Crystal, Space group, System, measured, Method, Result
InSb, -, -, "a = 6.479 Å (cubic), density 5.74 g/cm³ (zinc blende, solid at melting point)", DFT-PBE, cell parameter a 6.609 Å; D_calc 5.444 g/cc; mean nearest-neighbour distance 2.862 Å; shortest Sb–neighbor distance in the first coordination shell 2.862 Å; longest Sb–neighbour distance in the first coordination sphere 2.862 Å
TiRuO3, R3c, -, -, DFT (r2SCAN), cell parameter a 4.880 Å; cell length c 14.94 Å; D_calc 6.367 g/cc; mean nearest-neighbour distance 1.962 Å; shortest O–neighbor distance in the first coordination shell 1.939 Å; longest O–neighbour distance in the first coordination sphere 2.109 Å
Ti4Co5Ni, P4/mmm, +0.5% biaxial strain in the (110) plane, -, DFT-PBEsol, cell parameter a 2.983 Å; cell length c 13.70 Å; D_calc 7.423 g/cc; mean nearest-neighbour distance 2.480 Å; shortest Co–neighbor distance in the first coordination shell 2.440 Å; longest Co–neighbour distance in the first coordination sphere 2.983 Å
ScBP2, P-3m1, -, -, PBE+D3(BJ), cell parameter a 3.218 Å; cell length c 12.34 Å; D_calc 3.531 g/cc; mean nearest-neighbour distance 2.160 Å; shortest Sc–neighbor distance in the first coordination shell 2.568 Å; longest Sc–neighbour distance in the first coordination sphere 2.734 Å
Cs2AgTaS4, Fddd, +3% uniaxial strain along [100], "Cs2AgTaS4 (Fddd): a = 5.976, b = 14.098, c = 24.61 Å (diffraction, on the paper's own axes)", DFT-PBEsol, cell parameter a 6.054 Å; cell length b 13.91 Å; cell length c 24.33 Å; D_calc 4.427 g/cc; mean nearest-neighbour distance 2.640 Å; shortest S–neighbor distance in the first coordination shell 2.288 Å
ordered Ga0.2Al0.8P, R3m, -, -, DFT-PBEsol, cell parameter a 3.865 Å; cell length c 47.31 Å; D_calc 2.707 g/cc; mean nearest-neighbour distance 2.365 Å; shortest Al–neighbor distance in the first coordination shell 2.365 Å; longest Al–neighbour distance in the first coordination sphere 2.370 Å
GeSi2O6, C2, -, -, DFT-PBEsol, cell parameter a 8.659 Å; cell length b 4.922 Å; cell length c 5.506 Å; D_calc 3.181 g/cc; mean nearest-neighbour distance 1.639 Å; lattice angle β of the conventional cell 90.64 degrees
LiMn2AsO6, Cmm2, -, -, PBE+U, cell parameter a 7.474 Å; cell length b 7.551 Å; cell length c 3.922 Å
CuFeSe2, P3m1, -, "CuFeSe2 (eskebornite, Pm-3m): density 5.44 g/cm³ (calculated from X-ray cell)", DFT-PBE, cell parameter a 3.906 Å; cell length c 6.525 Å; D_calc 5.342 g/cc; mean nearest-neighbour distance 2.380 Å; shortest Se–neighbor distance in the first coordination shell 2.343 Å; longest Se–neighbour distance in the first coordination sphere 2.435 Å
Ni2InSb, Fm-3m, pressure: 8 GPa, -, DFT-PBEsol, cell parameter a 6.186 Å; D_calc 9.933 g/cc; mean nearest-neighbour distance 2.678 Å; shortest In–neighbor distance in the first coordination shell 2.679 Å; longest In–neighbour distance in the first coordination sphere 2.679 Å; volumetric strain -5.457 %
VW3CN3, P3m1, -, -, DFT-PBEsol, cell parameter a 2.842 Å; cell length c 11.19 Å; D_calc 13.93 g/cc; mean nearest-neighbour distance 2.146 Å; shortest W–neighbor distance in the first coordination shell 2.146 Å; longest W–neighbour distance in the first coordination sphere 2.190 Å
RuCoPtSi6, Imm2, -1% (100) biaxial strain, -, DFT-PBE, cell parameter a 3.926 Å; cell length b 5.866 Å; cell length c 11.40 Å; D_calc 6.620 g/cc; mean nearest-neighbour distance 2.352 Å; shortest Ru–neighbor distance in the first coordination shell 2.432 Å
LaFe4C4, P42/nmc, -, -, DFT-PBE, cell parameter a 4.955 Å; cell length c 6.990 Å
LuYAl2O6, R32, -2% (0001) biaxial strain, -, DFT-PBE, cell parameter a 5.174 Å; cell length c 12.81 Å; D_calc 6.939 g/cc; mean nearest-neighbour distance 1.940 Å; shortest Lu–neighbor distance in the first coordination shell 2.159 Å; longest Lu–neighbour distance in the first coordination sphere 2.159 Å
MgZn2S2Se, P3m1, at 2 GPa, -, DFT-PBE, cell parameter a 3.932 Å; cell length c 9.656 Å; D_calc 3.830 g/cc; mean nearest-neighbour distance 2.365 Å
CaLa2SnO6, R-3, pressure: 3 GPa, -, DFT-PBEsol, cell parameter a 5.903 Å; cell length c 13.91 Å; D_calc 6.319 g/cc; mean nearest-neighbour distance 2.133 Å; mean bond length between the La site and its 3 nearest neighbours 2.331 Å